DFT results

[rev-vdW-DF2] monoclinic CuSb₄AlTe₈ [C2/m, no. 12], two-dimensional structure, 1 layer thick: electron affinity = 3.49 eV
[PBEsol] α-tellurium dioxide [P4₁2₁2, no. 92], (001) slab, 9.3 Å thin film: electron affinity = 2.90 eV
[PBE] orthorhombic ordered Si₀.₅Ge₀.₅ [Imm2, no. 44], (110) slab, H-terminated 10.3 Å slab: electron affinity = 3.78 eV
[HSE06@PBE] Al2CS [P3m1], (11-20) surface, 5.2 Å film: electron affinity = 3.41 eV
[LDA] MgZn₂S₃ (magnesium zinc sulfide), film, in (010) orientation,, film thickness ~12 Å, {110}-oriented with respect to the parent cubic axes, Se in place of the outermost S: electron affinity = 3.69 eV
[PBEsol+D3] AlSb [F-43m], (110) surface, 11.0 Å film: electron affinity = 4.20 eV [experiment: electron affinity = 3.65 eV (single crystal, (110) face, photoelectric threshold minus gap)]
[PBE] lonsdaleite (C) [P63/mmc], (10-11) surface, 8.7 Å film, hydrogen-capped: electron affinity = 0.85 eV
[LDA] orthorhombic germanium monosulfide, two-dimensional structure, 2 monolayers: electron affinity = 3.75 eV [experiment: GeS (Pnma): electron affinity = 4.11 eV (photoemission ionisation energy minus band gap)]
[PBEsol] monoclinic ordered Sn₀.₅Si₀.₅O₂ [P2₁, no. 4], (100) slab, 9.3 Å thin film: electron affinity = 5.69 eV
[HSEsol] orthorhombic Cs₂LiVS₄ (cesium lithium vanadium sulfide) [Fddd, no. 70], (100) slab, 7.3 Å thin film: electron affinity = 3.64 eV
[HSE06] trigonal HfSSe [P3m1, no. 156], two-dimensional structure, 4 monolayers (remark: doubtful): electron affinity = 4.99 eV
[PBEsol] trigonal lithium hexafluorozirconate, (101̄0) slab, 12.9 Å thin film: electron affinity = 2.02 eV
[r2SCAN+rVV10] rhombohedral NbSiC₂ [R3m, no. 160], (112̄0) slab, 6.4 Å thin film: electron affinity = 4.09 eV
[r2SCAN] cryolite-type Na₃ScCl₆, (010) slab, 14.4 Å thin film: electron affinity = 3.64 eV
[HSE06] rhombohedral Zn₂AsBr [R3m, no. 160], (112̄0) slab, 4.1 Å thin film: electron affinity = 2.90 eV
[HSEsol] InGaAlAs3 [Imm2], (100) surface, 8.2 Å film: electron affinity = 3.89 eV
[PBEsol] In₃Te₂S, two-dimensional structure: electron affinity = 3.94 eV
[PBE+D3(BJ)] barium hydride chloride (BaHCl), film, in (100) orientation,, ≈9 Å thick, Ba → Pb substitution at the outermost Ba sites: electron affinity = 2.79 eV
[rVV10] trigonal H₂P₂ZrO₆ [P3̄m1, no. 164], two-dimensional structure, 1 layer thick: electron affinity = 2.29 eV
[PBE] zinc blende cadmium oxide, (110) slab, 14.6 Å thin film: electron affinity = 5.31 eV
[PBEsol] wurtzite zinc telluride [P6₃mc, no. 186], (101̄0) slab, 3.7 Å thin film: electron affinity = 3.15 eV [experiment: ZnTe (F-43m): electron affinity = 3.5 eV (approximate value)]
[PBEsol] ordered GaAs₀.₅Sb₀.₅, film, in (112̄0) orientation,, approximately 8 Å thick, {110} in cubic notation: electron affinity = 3.99 eV
[PBE] ε-gallium telluride, two-dimensional structure, 3 monolayers: electron affinity = 4.06 eV
[PBE] trigonal HgSiN₂ [P3m1, no. 156], (112̄0) slab, 9.4 Å thin film (remark: doubtful: the cells may differ in a second way, such as a distortion that only some of them made, so their differences needn't come from the stated change): electron affinity = 4.55 eV
[PBE+D3] 2H-SnS2 [P-3m1], sheet, 3 layers: electron affinity = 5.58 eV [experiment: SnS2 (P-3m1): electron affinity = 4.24 eV]
[r2SCAN] SiP, sheet: electron affinity = 3.89 eV
[PBE] TiSn2S6, Hf substituting for Sn in a sheet, 1 in 6 (remark: doubtful: the cells may differ in a second way, such as a distortion that only some of them made, so their differences needn't come from the stated change): electron affinity = 5.79 eV
[PBE] cubic indium arsenide (InAs) [Pa3̄, no. 205], (001) slab, 7.4 Å thin film (remark: doubtful: the cells may differ in a second way, such as a distortion that only some of them made, so their differences needn't come from the stated change): electron affinity = 4.00 eV [experiment: InAs (F-43m): electron affinity = 4.9 eV]
[LDA] Sb2Te3 [Pnma], sheet, 2 layers: electron affinity = 4.37 eV
[HSE06@PBE] rhombohedral K₄ZnP₂ (potassium zinc phosphide) [R3̄m, no. 166], (112̄0) slab, 11.3 Å thin film: electron affinity = 2.00 eV
[HSE06@PBE] BiSbTe₃, neutral tellurium-site vacancy (V(Te)) (next to 2 Bi and 1 Sb) in a sheet, 20 atoms per supercell (remark: doubtful): electron affinity = 4.23 eV
[PBEsol] trigonal ordered Mg₀.₂₅Zn₀.₇₅O [P3m1, no. 156], (112̄0) slab, 6.5 Å thin film: electron affinity = 4.12 eV